When alpha-CuNb2O6 is calculated with HSE06, on the structure from r2SCAN+U, the electronic permittivity is 4.97.

When MoB2O6 (No. 5) is calculated with DFT-HSE06, the electronic permittivity is 2.34, the lowest optical vibration at Γ is 26 cm⁻¹ and the highest vibration at Γ, with the longitudinal shift is 1496 cm⁻¹.

When InTaNF3 (No. 36) is calculated with DFT-HSE06, the electronic permittivity is 3.71, the lowest optical vibration at Γ is 14 cm⁻¹ and the highest vibration at Γ, with the longitudinal shift is 786 cm⁻¹.

We ran DFT-r2SCAN on Pb3Bi2Te6 (No. 63) and found that its electronic permittivity is 24.47.

When RbBa2SiO4F (No. 140) is calculated with DFT-r2SCAN, the electronic permittivity is 3.02, the lowest optical vibration at Γ is 35 cm⁻¹ and the highest vibration at Γ, with the longitudinal shift is 955 cm⁻¹.

Measurements on InGa2N3 (alloy, P63mc) find an electronic permittivity of 5.48 (film, NIR-UV spectroscopic ellipsometry). We ran r2SCANh on InGa2N3 (Cc) and found that its electronic permittivity is 5.81, its lowest optical vibration at Γ is 88 cm⁻¹ and its highest vibration at Γ, with the longitudinal shift is 717 cm⁻¹.

When TeSeO4 (Ima2) is calculated with HSEsol, the electronic permittivity is 4.07, the lowest optical vibration at Γ is 28 cm⁻¹ and the highest vibration at Γ, with the longitudinal shift is 893 cm⁻¹.

We ran r2SCANh on AcPSe3 (No. 11) and found that its electronic permittivity is 7.29, its lowest optical vibration at Γ is 39 cm⁻¹ and its highest vibration at Γ, with the longitudinal shift is 387 cm⁻¹.